Simulation summary

C3BrN (P2_1/m), at 1 GPa by HSE06+D3 → volume 18.3 Å³ per atom
AgCuAl2Te4 (I-42m) by HISS → elastic constant C13 41.49 GPa, elastic constant C33 71.05 GPa, elastic constant C44 29.12 GPa, Poisson's ratio (Hill average) 0.312, longitudinal speed of sound in a polycrystal 3.956 km/s, transverse speed of sound in a polycrystal 2.069 km/s
B2 ruthenium monoaluminide (Pm-3m), -0.75% biaxial strain in the (110) plane by DFT-HSE06 → calculated band gap 0.00 eV [lab value: unstrained RuAl (Pm-3m): band gap = 0 eV (metallic, no gap)]
VPt (P2_1/m), on the lattice of VNi by CHGNet 0.3.0 (machine-learned potential) (remark: without LO-TO splitting) → highest zone-center phonon frequency 322 cm⁻¹
ordered AgIn1.5Al1.5 (R32) by DFT (LDA) (remark: doubtful) → density of states within about 0.2 eV of the Fermi level 0.403 states/eV per atom
Li2CdSnS3Se (Cm) by WC (remark: doubtful: it includes the strain energy of another functional's geometry) → formation energy -0.85 eV per atom
BaSr5O6 (P-62m) by r²SCAN+D3(BJ) → mean electron effective mass 0.73 electron masses
10H-SiC (P3m1), +0.5% biaxial strain in the (10-10) plane by DFT-HSE06 → calculated band gap 2.83 eV [lab value: unstrained SiC (phase not stated): band gap = 2.3 eV (298 K, one of two polymorphs)]